Crystal  Space group  Method  Remark  V/N [A^3/atom]  experimental value
WSe$_3$O$_{12}$  C2, #5  r²SCAN  -  10  -
ordered Sn$_{0.5}$Si$_{0.5}$N  Ima2, #46  PET-OMat-S (machine-learned potential)  -  13  -
Ir3RhCo4Al8  P4/mmm  r²SCAN  doubtful  13  -
CaB$_2$C$_2$  I4/mcm, #140  HSE  -  11  -
Na$_2$CdBr$_2$Cl$_2$  Cmmm, #65  PET-OMAD-S (machine-learned potential)  -  26  -
InGaPAs  P222$_1$, #17  GGA-PBEsol  -  24  -
MnRuCoSn  F$\bar{4}$3m, #216  MACE-MPA-0 (machine-learned potential)  -  15  -
Ca$_2$LaSbO$_6$  P2$_1$/c, #14  GGA-PBEsol  -  14  -
Mn$_2$Fe$_4$Co  R3m, #160  MEAM (force field)  -  12  -
AuInSr2N2  P4mm  SevenNet-0 (machine-learned potential)  -  20  -
TiCo2Al5  I4/mmm  r²SCAN+rVV10  -  13  -
GdNiGa  P$\bar{6}$2m, #189  GGA-PBEsol  -  17  -
Pb3Nb2O8  R-3m  HSE  -  16  -
Cu$_2$CrSnS$_4$  P$\bar{4}$2m, #111  MACE-MPA-0 (machine-learned potential)  -  21  -
PbTi2N  R-3m  MACE-MPA-0 (machine-learned potential)  -  15  -
HgNO$_3$I  Pnma, #62  r²SCAN+D3(BJ)  -  20  -
Li$_2$CdSiSe$_4$  I$\bar{4}$2m, #121  GGA-PBEsol  -  23  -
4H-zinc sulphide  -  Stillinger-Weber (force field)  -  20  volume = 19.81 Å³/atom (4-layer polytype, diffraction)
B2 BeCu  -  r²SCAN  -  10  volume = 9.82 Å³/atom (diffraction)
LiAgCuPS$_4$  Aem2, #39  GGA-PBEsol  -  19  -
tin(IV) sulfide (SnS$_2$)  Pa$\bar{3}$, #205  LDA  -  21  -
RbUAuSe$_3$  Cmcm, #63  PET-OMat-S (machine-learned potential)  -  30  -
BaSiS3  C2/m  GGA-PBEsol  -  24  -
CrSbSe  P2$_1$3, #198  r²SCAN  -  22  -